DFT results

rVV10 run on Sn2InSbSe5 (space group Cmc2_1), free-standing 2D crystal, layer count 1 finished: calculated smallest direct gap = 1.153 eV
evGW0@r2SCAN run on MgCd2O3 (space group Cc), (010) surface, 5.2 Å film finished: calculated smallest direct gap = 3.845 eV
PBEsol run on IrPTe (space group Pbca), (0 0 1) slab, 12.2 Å thick film finished: calculated smallest direct gap = 0.640 eV
PBEsol+D3(BJ) run on ordered Ga0.4Al0.6P (space group C2), (1 0 0) slab, 12.9 Å thick film finished: calculated smallest direct gap = 0.967 eV
HISS run on ordered CdS0.75Se0.25 (space group Pmn2_1) finished: calculated smallest direct gap = 2.447 eV
HISS run on Hf5S8Se2 (space group C2/m), sheet, 1 layer finished: calculated smallest direct gap = 2.315 eV
HSE06 run on SrY2Te4 (space group Cmcm), (0 1 0) slab, 14.2 Å thick film finished: calculated smallest direct gap = 0.495 eV
HISS run on Cs2PdI2Cl4 (space group I4/mmm) finished: calculated smallest direct gap = 2.586 eV
HSE06 run on YCuSTe (space group P2_1/c), (0 1 0) slab, 7.4 Å thick film finished: calculated smallest direct gap = 1.562 eV
HSE06 run on AlGeP (space group P3m1) finished: calculated smallest direct gap = 1.860 eV, hole mass (harmonic mean over directions) = 0.196 m_e
HISS+SOC run on SrSnTeO6 (space group P312) finished: calculated smallest direct gap = 5.792 eV
HSE12s run on TlPtAsO6 (space group P312) finished: calculated smallest direct gap = 2.493 eV
r2SCAN+rVV10 run on Sc2CS (space group P6_3/mmc), (11-20) slab, 5.1 Å thick film finished: calculated smallest direct gap = 0.615 eV
HSE06+D3 run on InBr3 (space group C2/m), sheet, 1 layer finished: calculated smallest direct gap = 4.287 eV
HLE16 run on ordered Hg0.5Zn0.5Se (space group Pna2_1), (1 0 0) slab, 10.7 Å thick film finished: calculated smallest direct gap = 1.720 eV
WC run on double perovskite MgLa2ZrO6 finished: calculated smallest direct gap = 4.251 eV
HSE12s run on CsCl2 (space group I4/mmm) finished: calculated smallest direct gap = 4.238 eV
HSE06 run on Sr3In2As4 (space group C2/m), (1 1 0) slab, 12.1 Å thick film finished: calculated smallest direct gap = 1.416 eV
HSE12s run on MgZn2Te3 (space group Cc), (010) surface, 13.2 Å film finished: calculated smallest direct gap = 2.832 eV
HISS+SOC run on ordered Hg0.5Zn0.5Te (space group Pmn2_1), (1 0 0) slab, 6.6 Å thick film finished: calculated smallest direct gap = 2.079 eV
HSE06 run on Cu2ZnO3 (space group Pmmn), (1 0 0) slab, 7.8 Å thick film finished: calculated smallest direct gap = 0.640 eV
HISS run on Mg3S2Se (space group Cc), (0 1 0) slab, 6.1 Å thick film finished: calculated smallest direct gap = 4.212 eV
HISS+SOC run on BiInO3 (space group R3c), (11-20) slab, 11.7 Å thick film finished: calculated smallest direct gap = 3.984 eV
HSE12s run on NiTa2S6 (space group C2/m), sheet, 2 layers (remark: doubtful) finished: calculated smallest direct gap = 0.837 eV
LDA run on ScSbSe3 (space group R3m) finished: calculated smallest direct gap = 0.760 eV
HSE06 run on Ag2HgGeS2Te2 (space group Fmm2), (1 1 0) slab, 15.0 Å thick film finished: calculated smallest direct gap = 1.322 eV
HSE06+D3 run on NbS2F2 (space group P-1), free-standing 2D crystal, layer count 1 finished: calculated smallest direct gap = 2.961 eV
HSE06 run on CsTl2NbTe4 (space group I-42m), (0 0 1) slab, 18.0 Å thick film finished: calculated smallest direct gap = 2.361 eV
PBEsol run on Ba2MgF6, slab model of the (100) surface, thickness ≈ 8 Å, indices referred to the ordered cell finished: calculated smallest direct gap = 6.088 eV
HSE06+D3 run on SbAsTe3 (space group Pnma), sheet, 2 layers finished: calculated smallest direct gap = 1.212 eV
HISS run on cristobalite SiO2 (space group P4_12_12), (1 0 1) slab, 8.2 Å thick film finished: calculated smallest direct gap = 8.378 eV; vs lab value: bulk SiO2 (P42/mnm): optical gap 8.75 eV (single crystal, 290 K, optical absorption threshold)
rVV10 run on La2GeI2 (space group P-3m1), free-standing 2D crystal, 2 layers thick finished: calculated smallest direct gap = 0.356 eV